CuMoO₃F₂ in P2₁/m was studied in r²SCAN+U, where its largest local spin moment inside an integration sphere equals 0.78 μ_B and its total energy of the lowest non-AM ordering minus that of the lowest AM ordering equals -1.1 meV per magnetic atom.
VPd5Au6 in Cmmm was studied in r2SCAN, where its largest local spin moment inside an integration sphere equals 2.19 μ_B.
γs-lithium iron orthosilicate was studied in r²SCAN+U, where its largest local spin moment inside an integration sphere equals 3.33 μ_B and its total energy of the lowest non-AM ordering minus that of the lowest AM ordering equals -3.7 meV per magnetic atom.
Within r²SCAN+U, YMnF₇ in P2₁/c is found to have a largest local spin moment inside an integration sphere of 2.47 μ_B and a total energy of the lowest non-AM ordering minus that of the lowest AM ordering of -0.4 meV per magnetic atom.
Within r²SCAN+rVV10, Ag₆TcBr₁₂ in R3̄ is found to have a largest local spin moment inside an integration sphere of 2.02 μ_B.
Within r2SCAN, Cu2MnHfS4 in I-42m is found to have a largest local spin moment inside an integration sphere of 4.14 μ_B.
Li₃Y₂NpS₆ in C2/m was studied in r2SCAN, where its largest local spin moment inside an integration sphere equals 3.59 μ_B.
Within r2SCAN, GdCoB₄ in Pbam is found to have a largest local spin moment inside an integration sphere of 6.92 μ_B and a total energy of the lowest non-AM ordering minus that of the lowest AM ordering of -21 meV per magnetic atom.
Within r2SCAN, MnRh₃Al₄ in Pmmm is found to have a largest local spin moment inside an integration sphere of 3.14 μ_B.
FeH2Cl2 in Cccm was studied in r²SCAN+U+rVV10, where its largest local spin moment inside an integration sphere equals 3.50 μ_B.
Within r²SCAN+U, KCo(SO₄)₂ in P1̄ is found to have a largest local spin moment inside an integration sphere of 3.05 μ_B.
MgCo₅Al₄ in P4/mmm was studied in r2SCAN, where its largest local spin moment inside an integration sphere equals 0.58 μ_B.
MnSnF₆ in R3̄ was studied in r²SCAN+U, where its largest local spin moment inside an integration sphere equals 4.27 μ_B.
Within r2SCAN, Mn₃Rh₄Zn in Pmmm is found to have a largest local spin moment inside an integration sphere of 3.77 μ_B.
orthorhombic CuFe₂S₃ was studied in r2SCAN, where its largest local spin moment inside an integration sphere equals 3.24 μ_B, its mean spin-splitting energy over the uppermost 1 eV of the occupied bands equals 0.019 eV, its splitting between spin-up and spin-down bands averaged over the bottom 1 eV of empty states equals 0.017 eV and its total energy of the lowest non-AM ordering minus that of the lowest AM ordering equals 90 meV per magnetic atom. In the lab, CuFe2S3 (Pnma) shows an ordered moment of 3.2 μB (orthorhombic cubanite, single crystal, for Fe, neutron diffraction).
Within r2SCAN, TiFePtGa in F4̄3m is found to have a largest local spin moment inside an integration sphere of 2.19 μ_B.
Within r2SCAN, MnRuIrSi in F4̄3m is found to have a largest local spin moment inside an integration sphere of 3.62 μ_B.
Within r2SCAN, Rh₂Pt₉Cu in P4/mmm is found to have a largest local spin moment inside an integration sphere of 0.61 μ_B.
Hf₂FeAl in P4/mmm was studied in r2SCAN, where its largest local spin moment inside an integration sphere equals 1.80 μ_B.
Within r2SCAN, Sr2Co2Ge2C in C2/m is found to have a largest local spin moment inside an integration sphere of 0.68 μ_B.
AuZrF₆ in P1̄ was studied in r²SCAN+rVV10, where its largest local spin moment inside an integration sphere equals 0.62 μ_B.
Cs₂Rh₃S₄ in Fmmm was studied in r²SCAN+rVV10, where its largest local spin moment inside an integration sphere equals 0.71 μ_B.
Within r²SCAN+U, Ag₂FeSbO₆ in P2₁/c is found to have a largest local spin moment inside an integration sphere of 4.00 μ_B and a total energy of the lowest non-AM ordering minus that of the lowest AM ordering of -17 meV per magnetic atom.
Within r²SCAN+U, Sr3Co2O4Cl2 in I4/mmm is found to have a largest local spin moment inside an integration sphere of 2.47 μ_B.
Nb₃Mo₂Mn in Cmmm was studied in r2SCAN, where its largest local spin moment inside an integration sphere equals 2.95 μ_B.
Within r2SCAN, MnAg₂Au in I4/mmm is found to have a largest local spin moment inside an integration sphere of 4.33 μ_B.
ThPu₂O₆ in P3̄m1 was studied in r²SCAN+U, where its largest local spin moment inside an integration sphere equals 3.67 μ_B.
Within r2SCAN, TiCoPtZn in F-43m is found to have a largest local spin moment inside an integration sphere of 1.59 μ_B.
Within r²SCAN+U+rVV10, V₆O₅F₁₉ in P1 is found to have a largest local spin moment inside an integration sphere of 0.73 μ_B.
Ag6PdF8 in P-31m was studied in r2SCAN, where its largest local spin moment inside an integration sphere equals 1.36 μ_B.
Within r2SCAN, CuInTi₄Se₈ in R3m is found to have a largest local spin moment inside an integration sphere of 0.78 μ_B.
Ti7Zn3 in C2/m was studied in r2SCAN, where its largest local spin moment inside an integration sphere equals 0.71 μ_B.